| Crystal | Space group | expt. | Theory | Remark | B/G | Longitudinal sound velocity [km s⁻¹] | Sound velocity v_T (shear mode) [km s⁻¹] | Debye-averaged speed of sound [km s⁻¹] | Debye temperature T_D [K] | Minimum lattice thermal conductivity [W m-1 K-1] |
|---|---|---|---|---|---|---|---|---|---|---|
| TiF₄ (titanium tetrafluoride) | P2₁/c | - | r2SCAN+rVV10 | - | 1.29 | 4.13 | 2.55 | 2.81 | 363 | 0.97 |
| Y₂Pt₃AuSi₄ | P4̄m2 | - | r2SCAN | metallic, and in good metals electrons carry most of the heat | 2.92 | 4.78 | 2.32 | 2.60 | 299 | 0.78 |
| Al4GeS7 | Pmn21 | - | r2SCAN | - | 1.84 | 4.37 | 2.45 | 2.73 | 282 | 0.62 |
| SrCaPd₂Al₄ | Amm2 | - | r2SCAN | metallic, and in good metals electrons carry most of the heat | 1.60 | 4.91 | 2.86 | 3.18 | 341 | 0.77 |
| Ca₂ZnSi | P2₁/m | - | r2SCAN | metallic, and in good metals electrons carry most of the heat | 1.35 | 5.52 | 3.37 | 3.72 | 380 | 0.80 |
| TiWAs₂ | Imm2 | - | r2SCAN | metallic, and in good metals electrons carry most of the heat | 1.76 | 5.57 | 3.17 | 3.52 | 413 | 1.0 |
| Sc₄MgGa₅ | P4/mmm | - | r2SCAN | metallic, and in good metals electrons carry most of the heat | 2.72 | 4.79 | 2.38 | 2.67 | 300 | 0.76 |
| CeNi₄Si | Cmmm | - | r2SCAN | metallic, and in good metals electrons carry most of the heat | 2.53 | 5.59 | 2.85 | 3.19 | 398 | 1.1 |
| PtZnGa | P4₂/mmc | - | r2SCAN | metallic, and in good metals electrons carry most of the heat | 8.92 | 3.72 | 1.16 | 1.32 | 152 | 0.50 |
| LiInF₄ | Pbcn | - | r2SCAN | - | 1.97 | 5.09 | 2.80 | 3.12 | 412 | 1.2 |
| Ba₂MgZn₂ | C2/c | - | r2SCAN | metallic, and in good metals electrons carry most of the heat | 3.06 | 2.72 | 1.30 | 1.46 | 136 | 0.29 |
| LaScPd₂Zn₂ | P3̄m1 | - | r2SCAN | metallic, and in good metals electrons carry most of the heat | 4.57 | 3.90 | 1.60 | 1.82 | 200 | 0.54 |
| Sr₂SnO(PO₄)₂ | C2/c | - | r2SCAN | - | 2.20 | 5.99 | 3.19 | 3.56 | 455 | 1.3 |
| Rb₂ZnTiS₄ | Fddd | - | r2SCAN+rVV10 | - | 2.06 | 3.38 | 1.84 | 2.05 | 202 | 0.43 |
| Ba₂PtGa₃ | Pmm2 | - | r2SCAN | metallic, and in good metals electrons carry most of the heat | 2.29 | 3.35 | 1.76 | 1.97 | 194 | 0.42 |
| Y₂MnC₄ | P1̄ | - | r2SCAN | metallic, and in good metals electrons carry most of the heat | 2.01 | 6.46 | 3.53 | 3.94 | 495 | 1.3 |
| GdAl₂ | Fd3̄m | Debye temperature 406 K (from elastic constants, from measured elastic constants) | r2SCAN | metallic, and in good metals electrons carry most of the heat | 1.19 | 5.50 | 3.46 | 3.81 | 415 | 0.92 |
| LaNiRhGa | R3m | - | r2SCAN | metallic, and in good metals electrons carry most of the heat | 2.93 | 3.95 | 1.91 | 2.15 | 239 | 0.60 |
| NaTl-type LiIn | - | - | r2SCAN | metallic, and in good metals electrons carry most of the heat | 1.99 | 3.60 | 1.97 | 2.20 | 242 | 0.57 |
| BaRhBi | C2/m | - | r2SCAN+rVV10 | metallic, and in good metals electrons carry most of the heat | 2.23 | 2.85 | 1.51 | 1.69 | 163 | 0.34 |
| Ni₂Fe₃Sb(PO₄)₆ | R3 | - | r2SCAN+U | - | 2.37 | 7.77 | 4.03 | 4.52 | 586 | 1.7 |
| SrOs₂P₂ | I4/mmm | - | r2SCAN | metallic, and in good metals electrons carry most of the heat | 1.98 | 4.28 | 2.35 | 2.62 | 294 | 0.71 |
| Ca2ScTaN4 | P2/m | - | r2SCAN | - | 1.31 | 7.81 | 4.81 | 5.30 | 681 | 1.8 |
| HfZr₂Ir₂In₃ | Amm2 | - | r2SCAN | metallic, and in good metals electrons carry most of the heat | 2.25 | 4.41 | 2.33 | 2.61 | 286 | 0.69 |